Hf2AgN (Cmcm)
functional: r2SCAN
formation energy: -1.03 eV/atom

CaZn2 (Imma)
functional: r2SCAN
formation energy: -0.32 eV/atom
expt.: formation enthalpy = -22.5 kcal/mol (298 K)

Ti4Fe4Si7 (I4/mmm)
functional: r2SCAN
formation energy: -0.59 eV/atom

Pt8Cu (I4/mmm)
functional: r2SCAN
formation energy: -0.06 eV/atom

NbW7Se16 (P-6m2)
functional: r2SCAN+rVV10
formation energy: -0.66 eV/atom

L21 Fe2CrAl, no spin
functional: r2SCAN+rVV10
formation energy: 0.13 eV/atom

LaAu3Zn2 (P6/mmm)
functional: r2SCAN
formation energy: -0.52 eV/atom

CrSn24Ge7Te32 (R3m)
functional: r2SCAN+rVV10
formation energy: -0.21 eV/atom

La2IrGa (P21/m)
functional: r2SCAN+rVV10
formation energy: -0.72 eV/atom

Mn2FeGe3 (Cmmm)
functional: r2SCAN
formation energy: -0.08 eV/atom

defect chalcopyrite mercury indium selenide
functional: r2SCAN+rVV10
formation energy: -0.57 eV/atom

Sc2TeS (R3m)
functional: r2SCAN
formation energy: -1.72 eV/atom

wurtz-stannite Cu2HgSiS4
functional: r2SCANh
formation energy: -0.54 eV/atom

Ag3Sn (Pmmn)
functional: LDA
formation energy: -0.04 eV/atom
expt.: formation enthalpy = -18.8 kJ/mol (extrapolated from measurements at 327 to 427 K, at 298 K, by electromotive force measurements)

PbBi3S6 (Cmc21)
functional: r2SCAN+rVV10
formation energy: -0.34 eV/atom

Al16BAs15S48 (Cm)
functional: optB86b-vdW
formation energy: -0.63 eV/atom

TaAu8 (I4/mmm)
functional: r2SCAN
formation energy: 0.04 eV/atom

Al4SbAs3 (P-43m)
functional: PBEsol
formation energy: -0.33 eV/atom

Ti2Sn3O10 (P-421m)
functional: r2SCAN
formation energy: -2.43 eV/atom

Ca6Ge2O (P21/c)
functional: r2SCAN
formation energy: -1.14 eV/atom

Gd2O2(CO3) (Cmcm)
functional: r2SCAN
formation energy: -2.99 eV/atom

GaV2O4 (I41/amd)
functional: r2SCAN
formation energy: -2.42 eV/atom

K2Cu2SnTe4 (Ibam)
functional: r2SCAN+rVV10
formation energy: -0.54 eV/atom

Ir3Zn5 (Cmmm)
functional: r2SCAN
formation energy: -0.23 eV/atom